DFT results

| crystal | symmetry | functional | remark | result | lab value |
|---|---|---|---|---|---|
| Au<sub>2</sub>MgSc<sub>3</sub> | P4/mmm | PET-OMat-S (machine-learned potential) | - | elastic constant C44 43.85 GPa; Poisson's ratio (Hill average) 0.330; longitudinal speed of sound in a polycrystal 3.745 km/s; transverse speed of sound in a polycrystal 1.886 km/s; elastic Debye temperature 229.4 K | - |
| CrAl2 | I41/amd | MACE-MPA-0 (machine-learned potential) | - | elastic constant C44 84.11 GPa; Poisson's ratio (Hill average) 0.248; longitudinal speed of sound in a polycrystal 6.226 km/s; transverse speed of sound in a polycrystal 3.603 km/s; elastic Debye temperature 488.7 K | - |
| N<sub>3</sub>Ti<sub>4</sub> | R-3m | MEAM (force field) | doubtful: the cell is unstable against strain in DFT | elastic constant C44 75.43 GPa; Poisson's ratio (Hill average) 0.303; longitudinal speed of sound in a polycrystal 8.143 km/s; transverse speed of sound in a polycrystal 4.332 km/s; elastic Debye temperature 655.7 K | - |
| AgAuCs<sub>2</sub>Te<sub>2</sub> | P-6m2 | PBEsol | - | elastic constant C44 11.79 GPa; Poisson's ratio (Hill average) 0.287; longitudinal speed of sound in a polycrystal 2.760 km/s; transverse speed of sound in a polycrystal 1.509 km/s; elastic Debye temperature 152.1 K | - |
| Au<sub>2</sub>CaPd<sub>3</sub> | P6/mmm | PET-OMat-S (machine-learned potential) | - | elastic constant C44 38.88 GPa; Poisson's ratio (Hill average) 0.325 | - |
| Fe<sub>4</sub>Si<sub>2</sub>Zr | P4<sub>2</sub>/mnm | MACE-MPA-0 (machine-learned potential) | - | elastic constant C44 116.3 GPa; Poisson's ratio (Hill average) 0.280; longitudinal speed of sound in a polycrystal 6.348 km/s; transverse speed of sound in a polycrystal 3.509 km/s; elastic Debye temperature 498.4 K | - |
| AlIn<sub>2</sub>Sc<sub>5</sub> | I4/mmm | MACE-MPA-0 (machine-learned potential) | doubtful: it relaxed to a cell whose proportions differ from the given one's by over 8% | elastic constant C44 55.25 GPa; Poisson's ratio (Hill average) 0.253; longitudinal speed of sound in a polycrystal 4.978 km/s; transverse speed of sound in a polycrystal 2.863 km/s; elastic Debye temperature 335.5 K | - |
| CuGaS<sub>4</sub>Zn<sub>2</sub> | I-42m | PET-MAD-S 1.6+D3(BJ) (machine-learned potential) | - | elastic constant C44 46.28 GPa; Poisson's ratio (Hill average) 0.318; longitudinal speed of sound in a polycrystal 5.319 km/s; transverse speed of sound in a polycrystal 2.746 km/s; elastic Debye temperature 344.3 K | - |
| AlMo<sub>2</sub>N<sub>4</sub>W | P3m1 | MACE-MPA-0 (machine-learned potential) | - | elastic constant C44 34.94 GPa; Poisson's ratio (Hill average) 0.386; longitudinal speed of sound in a polycrystal 5.895 km/s; transverse speed of sound in a polycrystal 2.542 km/s; elastic Debye temperature 378.7 K | - |
| CaRh<sub>2</sub>Y | P4/mmm | PET-OMat-S (machine-learned potential) | - | elastic constant C44 29.49 GPa; Poisson's ratio (Hill average) 0.303; longitudinal speed of sound in a polycrystal 4.299 km/s; transverse speed of sound in a polycrystal 2.285 km/s; elastic Debye temperature 278.8 K | - |
| MoNiPdPt | P4mm | EAM (force field) | doubtful: it relaxed to a cell whose proportions differ from the given one's by over 8% | elastic constant C44 79.32 GPa; Poisson's ratio (Hill average) 0.387; longitudinal speed of sound in a polycrystal 4.010 km/s; transverse speed of sound in a polycrystal 1.722 km/s; elastic Debye temperature 239.3 K | - |
| N<sub>4</sub>Ti<sub>2</sub>VZr | R-3m | MACE-MPA-0 (machine-learned potential) | - | elastic constant C44 145.4 GPa; Poisson's ratio (Hill average) 0.289; longitudinal speed of sound in a polycrystal 8.344 km/s; transverse speed of sound in a polycrystal 4.542 km/s; elastic Debye temperature 700.4 K | - |
| CuGeZr | P4/nmm | PET-OMat-S (machine-learned potential) | - | elastic constant C44 74.29 GPa; Poisson's ratio (Hill average) 0.252; longitudinal speed of sound in a polycrystal 5.524 km/s; transverse speed of sound in a polycrystal 3.182 km/s; elastic Debye temperature 413.1 K | - |
| IrRbTe<sub>2</sub> | R-3m | PET-OMAD-S (machine-learned potential) | - | elastic constant C44 16.52 GPa; Poisson's ratio (Hill average) 0.306; longitudinal speed of sound in a polycrystal 3.142 km/s; transverse speed of sound in a polycrystal 1.660 km/s; elastic Debye temperature 180.4 K | - |
| Mo4Cr | I4/m | PET-OMat-S (machine-learned potential) | - | elastic constant C44 87.43 GPa; Poisson's ratio (Hill average) 0.311; longitudinal speed of sound in a polycrystal 6.259 km/s; transverse speed of sound in a polycrystal 3.277 km/s; elastic Debye temperature 442.6 K | - |
| N<sub>5</sub>Sc<sub>4</sub>Y | I4/m | PBEsol | - | elastic constant C44 153.3 GPa; Poisson's ratio (Hill average) 0.197; longitudinal speed of sound in a polycrystal 9.209 km/s; transverse speed of sound in a polycrystal 5.658 km/s; elastic Debye temperature 815.7 K | - |
| Co<sub>3</sub>Ti<sub>4</sub> | P6<sub>3</sub>/m | MEAM (force field) | - | elastic constant C44 67.63 GPa; Poisson's ratio (Hill average) 0.315; longitudinal speed of sound in a polycrystal 6.072 km/s; transverse speed of sound in a polycrystal 3.155 km/s; elastic Debye temperature 441.6 K | - |
| AuKTe<sub>2</sub> | P4/mbm | PET-OMAD-S (machine-learned potential) | - | elastic constant C44 5.99 GPa; Poisson's ratio (Hill average) 0.310; longitudinal speed of sound in a polycrystal 2.270 km/s; transverse speed of sound in a polycrystal 1.190 km/s; elastic Debye temperature 124.8 K | - |
| AgAuCuIn | P3m1 | SevenNet-0 (machine-learned potential) | - | elastic constant C44 17.08 GPa; Poisson's ratio (Hill average) 0.426; longitudinal speed of sound in a polycrystal 2.993 km/s; transverse speed of sound in a polycrystal 1.075 km/s; elastic Debye temperature 139.0 K | - |
| tetragonal O<sub>3</sub>SrTi | I4/mcm | PBEsol | - | elastic constant C44 46.19 GPa; Poisson's ratio (Hill average) 0.311; longitudinal speed of sound in a polycrystal 7.450 km/s; transverse speed of sound in a polycrystal 3.901 km/s; elastic Debye temperature 570.6 K | Debye temperature = 515 K (single crystal, calorimetric, relaxation calorimetry); O3SrTi (Pm-3m): Poisson's ratio = 0.232 (bulk); O3SrTi (perovskite structure, Pm-3m): transverse speed of sound = 4.78 km/s (polycrystal); O3SrTi (perovskite, Pm-3m): longitudinal speed of sound = 8.03 km/s (isotropic aggregate value) |
| In<sub>2</sub>MnZr<sub>6</sub> | P-62m | PET-OMat-S (machine-learned potential) | - | elastic constant C44 49.39 GPa; Poisson's ratio (Hill average) 0.304; longitudinal speed of sound in a polycrystal 4.551 km/s; transverse speed of sound in a polycrystal 2.414 km/s; elastic Debye temperature 287.9 K | - |
| La2AgSn2 | P4/mbm | PET-OMat-S (machine-learned potential) | - | elastic constant C44 45.08 GPa; Poisson's ratio (Hill average) 0.277 | - |
| NbPdZn<sub>2</sub> | P4/mmm | PET-MAD-S 1.6 (machine-learned potential) | - | elastic constant C44 87.14 GPa; Poisson's ratio (Hill average) 0.372; longitudinal speed of sound in a polycrystal 4.529 km/s; transverse speed of sound in a polycrystal 2.042 km/s; elastic Debye temperature 278.3 K | - |
| OSi<sub>3</sub>Ti<sub>5</sub> | P6<sub>3</sub>/mcm | MACE-MPA-0 (machine-learned potential) | - | elastic constant C44 71.86 GPa; Poisson's ratio (Hill average) 0.285 | - |